With PBE, we obtain for zirconium digermanide (Cmcm) a ρ of 7.09 g/cm³, an energy relative to competing phases of -65 meV/atom, an atomization energy per atom of 5.16 eV per atom and a total DOS at the Fermi energy of 0.27 per eV per atom.
With r2SCAN, we obtain for La6Mn4P4O7 (Cm) a maximum on-site magnetic moment of 3.71 Bohr magnetons, a volume magnetization μ_0M of 0.00 T and an energy of the lowest non-ferromagnetic order relative to the ferromagnetic state of -522 meV per magnetic atom.
With r2SCAN+D4, we obtain for Si3(NH3)NH4Br7 (P1) a volume of 23 Å³/atom.
Calculations on RbBaCuO2 (Cmcm) (spin polarization neglected) with r2SCAN yield a computed smallest direct gap of 2.19 eV.
Calculations on Mn3B10 (C2/m) with PBEsol yield a ρ of 4.83 g/cm³ and a total DOS at the Fermi energy of 0.25 per eV per atom.
Calculations on Li2ZnO2 (Fdd2) (pair: Li Zn) with a learned potential, in random cells that it relaxed and DFT didn't yield an ordering energy from a machine-learned potential of 52 meV/atom.
Calculations on δ-dimanganese trioxide with r2SCAN+U+rVV10 yield a ΔE_f of -1.9 eV per atom. In experiments on Mn2O3 (phase not stated), the formation enthalpy is -971.1 kJ/mol (298 K).
With r2SCANh, we obtain for La4O4Se3 (Amm2) a volume of 21 Å³/atom. As measured, La4O4Se3 (Amm2) has a volume of 21.19 Å³/atom (diffraction).
Calculations on Cs3TaSnAs4 (C2/m) with r2SCAN yield a ΔE_f of -0.5 eV per atom.
With r2SCAN, we obtain for Y2FeAl4Ge2 (I4/mmm) a maximum on-site magnetic moment of 1.18 Bohr magnetons, a volume magnetization μ_0M of 0.00 T, a spin polarization ratio at the Fermi energy (absolute value) of 0.0 % and an energy of the lowest non-ferromagnetic order relative to the ferromagnetic state of -48 meV per magnetic atom.
Calculations on Cs2SiTe3 (C2/m) with PBE yield a volume of 50 Å³/atom.
With r2SCAN+rVV10, we obtain for Bi2HgTe3 (P-3m1) a G-modulus of 12 GPa and a Young's modulus (Y) of 33 GPa.